[r²SCAN+rVV10] Ge₂TaSe₄ (space group No. 55): calculated density = 6.04 g/cm^3, E_hull (compound itself excluded from the hull) = 99 meV/atom, cohesive energy = 4.34 eV atom⁻¹
[DFT-r2SCAN] Zr2CrB2 (space group P4/mbm): formation energy from the elements = -0.5 eV atom⁻¹
[r²SCAN+rVV10] CoAuTe₄ (space group No. 10) (remark: the magnetic order is undecided): magnetization M = 0.0 μB per atom
[DFT-HSE06] Na₃AcOs₂Si₂O₁₂ (space group No. 201): magnetization M = 0.0 μB per atom
[r²SCAN+U] TiVSiO5 (space group C2/c): computed electronic band gap = 0.6 eV
[DFT-r2SCAN] (102) LiB₂H₇ surface (space group No. 91): ionisation energy = 7.5 eV
[DFT-r2SCAN] CaFe₃Sn₄ (space group No. 69) (remark: the magnetic order is undecided): maximum local magnetic moment = 2.83 μ_B, magnetic polarization J = 0.56 T, absolute spin polarisation at the Fermi level = 8 %, magnetic energy difference ΔE = E_other − EFM (lowest-energy other order) = 3 meV per magnetic atom
[DFT-r2SCAN] Bi₂O₃ (space group No. 145): bulk modulus B0 = 26 GPa [experiment: Bi2O3 (alpha, monoclinic, P21/c): bulk modulus 85.4 GPa (powder, 300 K, high-pressure synchrotron XRD)]
[r²SCAN+rVV10] NbCO₄ (space group No. 136): calculated density = 3.52 g/cm^3, E_hull (compound itself excluded from the hull) = 72 meV/atom, cohesive energy = 6.47 eV atom⁻¹
[r²SCAN+U] Mo₃O₄(OH)₂ (space group No. 14): volume = 10 Å^3/atom
[r²SCAN+rVV10] FeBi3 (space group Pnma): computed electronic band gap = 0.0 eV [experiment: FeBi3 (phase not stated): band gap 0 eV (a metal, no gap)]
[DFT-r2SCAN] Mo₅N₄ (space group No. 62), ISPIN = 1: calculated density = 9.22 g/cm^3, cohesive energy = 5.72 eV atom⁻¹, total density of states (TDOS) at EF = 0.398 per eV per atom
[r²SCAN+rVV10] MgBeSe₂ (space group No. 33): volume = 21 Å^3/atom
[DFT-r2SCAN] (100) W₂CoB₂ surface (space group No. 127), ISPIN = 1: work function = 4.7 eV
[DFT-r2SCAN] SnTa2O6 (space group C2/c): calculated density = 8.20 g/cm^3, cohesive energy = 6.77 eV atom⁻¹
[r²SCAN+rVV10] (101̄0) SiO₂ surface (space group No. 148): surface energy = 1.5 J/m2 [experiment: SiO2 (quartz, P3121): surface energy 1 J/m² (single crystal, (10-10) face)]